When tetragonal KAgH2 (I4/mcm, no. 140) is calculated with r2SCAN meta-GGA, the formation energy is -0.12 eV/atom.
When orthorhombic magnesium tin nitride is calculated with DD-RSH-CAM with spin-orbit coupling, the computed band gap is 2.76 eV. When MgSnN2 (alloy, Fm-3m) is measured, the band gap is 2.3 eV.
We ran r2SCAN+rVV10 on monoclinic HfSe2S (P21/m, no. 11) and found that its formation energy is -1.23 eV/atom.
When Zr2Rh2Sn (P4/mbm) is calculated with r2SCAN meta-GGA, the bulk modulus is 158 GPa.
When orthorhombic EuPdGaSn (Cmc21, no. 36) is calculated with r2SCAN meta-GGA, the density is 8.42 g/cm³, the energy above competing phases is 29 meV/atom, the cohesive energy is 3.82 eV/atom and the states at Fermi level is 0.54 per eV per atom.
We ran r2SCAN+U on triclinic Sr3Ca2Fe3O12 (P1, no. 1) and found that its density is 4.80 g/cm³, its energy above competing phases is 71 meV/atom and its states at Fermi level is 0.09 per eV per atom.
We ran r2SCAN meta-GGA on Th3PaO8 (Cmmm) and found that its volume is 14.5 Å³/atom.
We ran r2SCAN+rVV10 on CsEu2Br4Cl (I4/mcm) and found that its computed gap's slope with the logarithm of the volume is 1.04 eV, its gap's slope with pressure is -56.1 meV per GPa, its computed least direct gap's slope with the logarithm of the volume is 1.03 eV and its growth of the moments for 1% more volume is 0.00 %.
When tetragonal FrRaCrF5 (I4/mmm, no. 139) is calculated with r2SCAN+U+rVV10, the largest atomic moment is 2.89 μB, the magnetisation is 0.00 T and the lead of parallel spins over the best other order is -148 meV per magnetic atom.
When orthorhombic Mn2TeO6 (P21212, no. 18) (transition: Curie) is calculated with r2SCAN+U fit to orders, mean field, the mean-field Curie temperature by the fit to orders is 366 K.
We ran r2SCAN+U on PbLa2MnO6 (Fm-3m) and found that its formation energy is -2.40 eV/atom.
We ran derived from a Pourbaix diagram (r2SCAN+U, with tabulated energies of ions and oxides) on Ni12Fe11TiO32 (R32) and found that its largest driving force per Ni atom to decompose in water at pH 14 from 0.6 to 1.5 V is 0.24 eV.